First-principles data

Compound & Symmetry & Case & observed & Method & Remark & Calculated energy gap [eV] \\
\hline
Rb$_{2}$ZnHgF$_{6}$ & Fm$\bar{3}$m & - & - & QSGW & - & 6.66 \\
Sc$_{2}$InAl$_{2}$N$_{5}$ & P$\bar{1}$ & - & - & SOGGA11-X & - & 4.95 \\
P & R-3m & started as R-3m & P (bulk phosphorene (black phosphorus)): band gap 0.3 eV (298 K, bulk) & PBEsol+D3(BJ) & - & 0.00 \\
Mg$_{2}$HfZrN$_{4}$ & P2/m & +1% biaxial strain in the (001) plane & - & DFT-LDA & - & 1.05 \\
C$_{14}$H$_{12}$O$_{8}$S$_{4}$ & P$\bar{1}$ & -0.5% uniaxial strain along [001] & - & r2SCAN+D3(BJ) & - & 0.92 \\
RuCo & Pmma & - & - & r2SCAN meta-GGA & - & 0.00 \\
As4Te3S3 & Cm & -1.2% biaxial strain in the (001) plane & - & HSE06+D3 & - & 1.21 \\
Sr$_{3}$NiBi$_{2}$O$_{9}$ & P$\bar{3}$m1 & - & - & PBEsol+DMFT & - & 0.00 \\
TiVSn$_{2}$S$_{8}$ & P2/m & +1% biaxial strain in the (001) plane & - & r2SCAN+D3(BJ) & - & 0.00 \\
Al5P4As & R-3m & - & - & HSE12s & - & 0.00 \\
Bi$_{4}$P$_{3}$Se & Pm & - & - & PBEsol+D3(BJ) & - & 0.00 \\
Ca$_{2}$PbCl$_{6}$ & P$\bar{3}$1m & - & - & HSE06+D3 & - & 5.09 \\
NaLi5Se6 & R32 & - & - & HSE06 hybrid DFT & - & 0.00 \\
HfZrMo$_{2}$N$_{4}$ & P3m1 & - & - & PBEsol+DMFT & - & 0.00 \\
Rh$_{2}$Ni$_{3}$ & I4/mmm & - & - & revTPSS & - & 0.00 \\
BiSbSeTe$_{2}$ & C2 & - & - & HSE06 hybrid DFT & - & 0.33 \\
As$_{2}$SO$_{2}$ & P1 & P1 order with 67% unlike pairs & - & rev-vdW-DF2 & doubtful: it relaxed to a cell whose proportions differ from the given one's by over 8% & 2.51 \\
ZnGa$_{2}$S$_{2}$TeSe & P1 & - & - & RS-DDH & - & 2.41 \\
Sc$_{3}$Ir$_{4}$Zn & R$\bar{3}$m & - & - & GGA-PBEsol & - & 0.00 \\
Ag$_{5}$F$_{4}$I & I4/m & +2.25% biaxial strain in the (001) plane & - & M08-SO & - & 4.29 \\
MgZn$_{5}$S$_{4}$Se$_{2}$ & P3m1 & at 2 GPa & - & r2SCAN+D4 & - & 2.24 \\
Bi$_{3}$S$_{3}$O$_{2}$ & I4/mmm & at 3 GPa & - & GW (G₀W₀@HSE06) & - & 0.82 \\
TaCu5 & P4/mmm & - & - & GGA-PBEsol & - & 0.00 \\
RuFe$_{3}$Ga$_{4}$ & P4/mmm & - & - & GGA-PBEsol & - & 0.00 \\
C$_{4}$H$_{5}$N$_{3}$Se & P$\bar{1}$ & - & - & HLE17 & - & 3.81 \\
SbSe2 & C2/m & -2% biaxial strain in the (001) plane & - & GW (G₀W₀@r2SCAN) & - & 1.21 \\
Sc$_{2}$InTe & R$\bar{3}$m & - & - & HSEsol & - & 0.00 \\
MoRh & P4/mmm & -1.6% biaxial strain in the (001) plane & unstrained MoRh (phase not stated): band gap 0 eV (a metal, no gap) & MN12-SX & - & 0.00 \\
Cs1 I4 Mg1 Rb1 & No. 65 & - & - & r2SCAN+rVV10 & - & 3.23 \\
Pb$_{3}$Sn$_{2}$MgS$_{6}$ & C2/m & - & - & HSE06 hybrid DFT & - & 0.59 \\
SrRu$_{2}$O$_{6}$ & P$\bar{3}$1m & +1.5% biaxial strain in the (11-20) plane, other dimensions held & unstrained SrRu2O6 (P-31m): band gap 0.4 eV (single crystal, 10 K, Ru L3 RIXS) & HSE06 hybrid DFT & - & 0.00 \\
Cu$_{3}$AgCd$_{2}$Si$_{2}$Te$_{8}$ & C2 & - & - & HSE06 hybrid DFT & - & 1.23 \\